Simulation summary

At the r2SCAN+U level, VFeCoO5 (Pnma) shows a volume of 12 Å³ per atom.

At the r2SCAN meta-GGA level, Ca3EuYbO5 (P4/nmm) shows a volume of 14 Å³ per atom.

At the r2SCAN+rVV10 level, CuNaRb2Cl6 (Fm-3m) shows a volume of 25 Å³ per atom.

According to r2SCAN meta-GGA, Fe3Hf2P (P63/mmc) has a volume of 14 Å³ per atom.

According to r2SCAN meta-GGA, MoMnSr2O6 (I4/mmm) has a volume of 12 Å³ per atom. As measured, MoMnSr2O6 (P21/c) has a volume of 12.81 Å³/atom (diffraction).

According to DFT (PBE), AlFe3La (P4/nmm) has a volume of 18 Å³ per atom.

At the r2SCAN meta-GGA level, hcp FeH shows a volume of 7 Å³ per atom.

At the r2SCAN meta-GGA level, Ti2NiSi6 (Cmmm) shows a volume of 14 Å³ per atom.

At the r2SCAN meta-GGA level, CrMnLi4N4 (Pmmn) shows a volume of 10 Å³ per atom.

At the r2SCANh level, Cu2Li4Se3 (P-3m1) shows a volume of 17 Å³ per atom.

At the r2SCAN meta-GGA level, Pt7FeCa2P3 (I-4m2) shows a volume of 17 Å³ per atom.

According to r2SCAN+rVV10, MnNbS3 (R32) has a volume of 19 Å³ per atom.

At the r2SCAN meta-GGA level, Al2Zr4C5 (P-3m1) shows a volume of 13 Å³ per atom.

According to r2SCAN meta-GGA, NiSe (P63/mmc) has a volume of 16 Å³ per atom.

At the r2SCAN meta-GGA level, Ba7BrClF12 (P-6) shows a volume of 20 Å³ per atom.

At the r2SCAN meta-GGA level, K2NaYF6 (Fm-3m) shows a volume of 17 Å³ per atom.